Calculated properties

GGA-PBEsol run on GaVTa (Imma, #74), +1% isotropic strain within the (100) plane finished: average volume per atom = 15.0 Å^3/atom
r²SCAN run on ordered Mg₀.₅Cd₀.₅PtO₃ (R3, #146) finished: average volume per atom = 11.2 Å^3/atom
r²SCAN run on Ga₂NP (P3m1, #156) finished: average volume per atom = 15.6 Å^3/atom
SevenNet-0 (machine-learned potential) run on AlZnNi (Pmmm, #47) (remark: doubtful: it relaxed to a cell whose proportions differ from the given one's by over 8%) finished: average volume per atom = 15.1 Å^3/atom
r²SCAN run on MgZn3S2Se2 (R3m), -1% uniaxial strain along [0001] finished: average volume per atom = 21.8 Å^3/atom
HISS run on Ir5Al4Ge (P4/mmm), +2% uniaxial strain along [110] finished: average volume per atom = 13.5 Å^3/atom
PET-MAD-S 1.6 (machine-learned potential) run on AlAgZr₂ (I4/mmm, #139) finished: average volume per atom = 19.4 Å^3/atom
PBEsol+D3(BJ) run on ordered Mg₀.₂₅Cd₀.₇₅S (P3m1, #156), uniaxial strain ∥ [0001]: +3% finished: average volume per atom = 24.0 Å^3/atom
GGA-PBEsol run on V₃Ta₂N₅ (P-6m2, #187) finished: average volume per atom = 9.3 Å^3/atom
HSE run on Zn₆NbZrY₄ (C2/m, #12) finished: average volume per atom = 20.8 Å^3/atom
r²SCAN run on ZrTiN2 (R-3m) finished: average volume per atom = 10.8 Å^3/atom
HSE run on Fe2As (P4/nmm) finished: average volume per atom = 14.6 Å^3/atom [experiment: volume = 13.10 Å³/atom (diffraction)]
GGA-PBEsol run on Ga₃As₂Sb (Cm, #8) finished: average volume per atom = 24.6 Å^3/atom
DFT-LDA run on TaNbN2 (P-6) finished: average volume per atom = 11.1 Å^3/atom
PET-MAD-S 1.6 (machine-learned potential) run on Rh₃Ru (Cmmm, #65) finished: average volume per atom = 13.6 Å^3/atom
r²SCAN run on ordered AlP₀.₇₅As₀.₂₅ (P-4m2, #115), uniaxial strain ∥ [100]: -1.6% finished: average volume per atom = 20.9 Å^3/atom
GGA-PBEsol run on ordered CoPt₄Zn₀.₅Cd₀.₅ (I4/mmm, #139), at p = 15 GPa finished: average volume per atom = 13.7 Å^3/atom
r²SCAN run on LaAl2In3Te6 (Cm) finished: average volume per atom = 31.8 Å^3/atom
SevenNet-l3i5 (machine-learned potential) run on Y₆TeO₁₂ (R-3, #148) finished: average volume per atom = 14.0 Å^3/atom
DFT-LDA run on chalcopyrite SnZnAs₂ (I-42d, #122) finished: average volume per atom = 24.3 Å^3/atom [experiment: volume = 25.04 Å³/atom (diffraction)]
PET-MAD-S 1.6 (machine-learned potential) run on Cs2NaInH6 (Fm-3m), at 4.5 GPa finished: average volume per atom = 15.0 Å^3/atom
r²SCAN run on rock-salt PbTe (Fm-3m, #225), uniaxial strain ∥ [111]: +3.6% finished: average volume per atom = 35.3 Å^3/atom [experiment: unstrained PbTe (Fm-3m): volume = 33.90 Å³/atom (diffraction)]
GGA-PBEsol run on Sn₂HfSiO₈ (I-4m2, #119) finished: average volume per atom = 12.0 Å^3/atom
MACE-MPA-0 (machine-learned potential) run on AlB2-type MnB₂, uniaxial strain ∥ [1-100]: -0.75% finished: average volume per atom = 7.1 Å^3/atom [experiment: unstrained MnB2 (P6/mmm): volume = 7.92 Å³/atom (diffraction)]